According to HSEsol, monoclinic BaCu2Zn [C2/m] has a calculated band gap of 0.00 eV.
According to r2SCAN, tetragonal rubidium tetrachlorozincate [I4/mmm] has a calculated band gap of 3.92 eV.
According to r2SCAN, monoclinic Ba2BiLaO6 [C2/m] (uniaxial [010] strain of -4.5%, laterally clamped) has a calculated band gap of 2.71 eV. Measurements on unstrained Ba2BiLaO6 (C2/m) find a band gap of 1.6 eV (optical absorption).
At the r2SCAN level, tetragonal AlGaIn2P4 [I-4] shows a calculated band gap of 1.93 eV. In the lab, Al0.25Ga0.25In0.5P (alloy, F-43m) shows a band gap of 2.25 eV (disordered alloy, at direct-indirect crossover composition).
According to HSEsol, tetragonal LaNiO2 [P4/mmm] has a calculated band gap of 0.00 eV.
At the HSE06 level, tetragonal CaNi2P2 [I4/mmm] shows a calculated band gap of 0.00 eV.
At the HSE06 level, LaPt2AgSi2 [P-3m1] shows a calculated band gap of 0.00 eV.
According to PBEsol, NiAs-type magnesium telluride (under +3% shear between [1-100] and [11-20]) has a calculated band gap of 0.83 eV. In the lab, unstrained MgTe (phase not stated) shows a band gap of 3.49 eV.